{"compound": "Rb3PbMg2Cl9", "space_group": "P-3m1", "method": "HSE", "theoretical band gap [eV]": 4.99}
{"compound": "ordered LaIn0.5Ga0.5", "space_group": "P4/mmm", "method": "r²SCAN", "theoretical band gap [eV]": 0.00}
{"compound": "C30H32N2O2S2Si2", "space_group": "P-1", "method": "HSE", "theoretical band gap [eV]": 2.44}
{"compound": "MgFeNpO6", "space_group": "P-31c", "method": "HSE", "theoretical band gap [eV]": 2.66}
{"compound": "V4MoS8", "space_group": "P63/mmc", "method": "HSE", "theoretical band gap [eV]": 0.00}
{"compound": "Na3CrV2Se6", "space_group": "C2/m", "method": "HSE", "theoretical band gap [eV]": 1.12}
{"compound": "GdFeON", "space_group": "Pca21", "method": "r²SCAN", "theoretical band gap [eV]": 1.26}
{"compound": "In5Sn2Bi", "space_group": "Pbam", "method": "HSE", "theoretical band gap [eV]": 0.00}
{"compound": "Cs2ThUS6", "space_group": "Fm-3m", "method": "HSE", "theoretical band gap [eV]": 1.55}
{"compound": "InTi2(PO4)3", "space_group": "R-3c", "method": "HSE", "theoretical band gap [eV]": 2.91}
{"compound": "C2H6N2O", "space_group": "P212121", "method": "HSE", "theoretical band gap [eV]": 6.63}
{"compound": "YPuNBr3", "space_group": "C2/m", "method": "r²SCAN+rVV10", "theoretical band gap [eV]": 0.61}
{"compound": "ordered CsCuSe0.5S0.5", "space_group": "Amm2", "method": "HSE", "theoretical band gap [eV]": 2.61}
{"compound": "Rb4CaPu3O8", "space_group": "R-3m", "method": "HSE", "theoretical band gap [eV]": 0.00}
{"compound": "GaTeBr", "space_group": "Cmc21", "method": "HSE", "theoretical band gap [eV]": 2.93}
{"compound": "ordered Rb1.5K0.5RhO3", "space_group": "C2/m", "method": "HSE", "theoretical band gap [eV]": 2.10}
{"compound": "KMnS2", "space_group": "C2/c", "method": "HSE", "theoretical band gap [eV]": 1.52}
{"compound": "RbNiP", "space_group": "P4/nmm", "method": "HSE", "theoretical band gap [eV]": 0.00}
{"compound": "Sr2PuHfO6", "space_group": "C2/m", "method": "r²SCAN+U", "theoretical band gap [eV]": 1.82}
{"compound": "Pr3CoGe2", "space_group": "Pnma", "method": "HSE", "remark": "4f levels left out", "theoretical band gap [eV]": 0.00}
{"compound": "BaAg2SiSe4", "space_group": "I222", "method": "r²SCAN+rVV10", "theoretical band gap [eV]": 0.72, "experimental value": "BaAg2SiSe4 (tetragonal, I-42m): band gap 1.83 eV"}
{"compound": "TaPdGa", "space_group": "I4mm", "method": "HSE", "theoretical band gap [eV]": 0.00}
{"compound": "CsAc(SeO3)2", "space_group": "C2/c", "method": "r²SCAN", "theoretical band gap [eV]": 4.67}
{"compound": "MgAl2S4", "space_group": "R-3m", "method": "GW (G0W0 from r²SCAN)", "theoretical band gap [eV]": 3.91, "experimental value": "MgAl2S4 (Pnma): optical gap 4.33 eV (at 13 K, by optical absorption, on a single crystal)"}